compound & space group & system & functional & remark & result & observed \\
\hline
NbAlPb2O6 & Fm-3m & - & r²SCAN & - & elastic constant C44 116.4 GPa; ν (Hill average) 0.277; longitudinal wave velocity of the polycrystalline aggregate 6.098 km/s; polycrystalline shear wave velocity 3.389 km/s; Debye temperature Θ_D from the average sound velocity 489.8 K & - \\
ZnAgGd2 & P4/mmm & +2% biaxial strain in the (001) plane & PBEsol+U & - & magnetic moment 3.73 μB/atom & - \\
ZnNi2PdY4 & R-3m & - & GGA-PBEsol & - & volume 19.9 Å³/atom & - \\
YClAt2 & R3m & on the lattice of LaClAt2 & M11 & - & calculated band gap 7.24 eV & - \\
L12-ordered AgCu3 & - & - & OFR2 & - & ΔE_f 0.09 eV per atom & - \\
SnGa3Ag2Sc6 & I4mm & - & r²SCAN & - & D(E) averaged from about 0.4 eV below to about 0.4 eV above E_F 0.697 states/eV per atom & - \\
Al2PtNiCo3Ti3 & Cm & -3.6% uniaxial strain along [010], other dimensions held & GGA-PBEsol & - & magnetic moment 0.08 μB/atom & - \\
wolframite-type InVO4 & P2/c & +2% biaxial strain in the (100) plane, other dimensions held & CHGNet 0.3.0 (machine-learned potential) & - & strain energy E_s 7.291 meV/atom; mean in-plane stress σ_∥ (positive = tensile) 4.886 GPa & - \\
NiCo & Pm-3m & - & AM05 & - & D(E) averaged from about 0.2 eV below to about 0.2 eV above E_F 1.843 states/eV per atom; average band velocity magnitude at E_F 2.136 10⁵ m/s; spin polarization ratio near the Fermi energy -80.15 %; largest local spin magnetic moment μ_spin 1.658 μB & NiCo (Fm-3m): ordered moment 1.8 μB (for Co, neutron diffraction) \\
Zn5CdSSe5 & P3m1 & - & r2SCAN0 & - & calculated band gap 3.31 eV & - \\
Al4CoCdO8 & F-43m & - & GGA-PBEsol & - & m_e* 2.51 m₀ & - \\
rock-salt barium oxide & - & - & rigid-ion Morse (force field) & - & volume 20.8 Å³/atom & - \\
MoP2 (molybdenum diphosphide) & C2/m & -2.4% uniaxial strain along [001] & HSE & - & volume 14.1 Å³/atom & - \\
B11 TiAu & P4/nmm & -0.8% uniaxial strain along [001] & DFT-LDA & - & volume 16.0 Å³/atom & unstrained TiAu (Pm-3m): volume 17.23 Å³/atom (diffraction) \\
Chevrel-phase Mo3S4 & - & -2.25% uniaxial strain along [1-100], other dimensions held & BEEF-vdW & - & strain energy E_s 3.871 meV/atom; uniaxial stress (tension positive) -2.538 GPa & - \\
C6H4ClN3 & P-1 & at 1 GPa & HSE06+D3(BJ) & - & calculated minimum direct band gap 3.694 eV & - \\
ZnMnB & Cmmm & - & MACE-MPA-0 (machine-learned potential) & - & lowest zone-center optical phonon frequency (negative if imaginary) 40.58 cm⁻¹ & - \\
Bi2SmO4Cl & P4/mmm & - & GGA-PBEsol & - & ΔE_f -1.96 eV per atom & - \\
AgC6F5 & Cmcm & - & HSE06+D3 & - & volume 13.4 Å³/atom & volume 13.15 Å³/atom (173 K, diffraction) \\
VPd6In & P4/mmm & at 5 GPa & HSE & - & D(E) averaged from about 0.2 eV below to about 0.2 eV above E_F 0.281 states/eV per atom; spin polarization ratio near the Fermi energy 41.59 %; largest local spin magnetic moment μ_spin 1.364 μB & - \\
CsAsH & C2/m & - & r²SCAN & - & ΔE_f -0.41 eV per atom & - \\
Ir2YSi2 & P4/nmm & -2.4% uniaxial strain along [001] & GGA-PBEsol & - & volume 16.3 Å³/atom & unstrained Ir2YSi2 (P4/nmm): volume 16.12 Å³/atom (293 K, diffraction) \\
RuMnCe2Si2 & P-4m2 & - & mBEEF & doubtful: it includes the strain energy of another functional's geometry & ΔE_f -0.51 eV per atom & - \\
C8H20Cl4Se2Sn & P21/c & at 0.5 GPa & rVV10 & - & m_e* 1.56 m₀ & - \\